Calculated properties

Crystal	Symmetry	System	Method	Volume [Å3/atom]	observed
strontium zinc oxide (Sr3ZnO4)	Pm-3m	-	DFT-r2SCAN	15.7	-
C4Si3Ta	Amm2	at 6 GPa	DFT-r2SCAN	11.1	-
sodium calcium lanthanum bromide (NaCaLaBr6)	P3	-	DFT-HSE06	28.4	-
UNi5	F-43m	+3% biaxial strain in the (001) plane	LDA+SOC	12.3	-
Cr2KO8RbSr	R3m	+1.5% biaxial strain in the (0001) plane	DFT-PBEsol	15.6	-
Fe2P-type palladium silicide	-	+1% biaxial strain in the (10-10) plane	DFT-HSE06	14.1	unstrained Pd2Si (P-62m): volume 13.94 Å³/atom (diffraction)
Cd5Hg2Se7	R3m	-	DFT-r2SCAN	29.1	-
intermetallic PtAg7	Fm-3m	-	DFT-PBEsol	16.3	-
platinum nickel sulfide (PtNi3S6)	R32	-	DFT-PBEsol	15.0	-
PbVNO2	P4/mmm	-	CHGNet 0.3.0 (machine-learned potential)	12.0	-
Re2S2Se4Ta	P3m1	-	r2SCAN+D3(BJ)	20.6	-
Y4Ir3Au	P4/mmm	+1% uniaxial strain along [100]	DFT-r2SCAN	20.8	-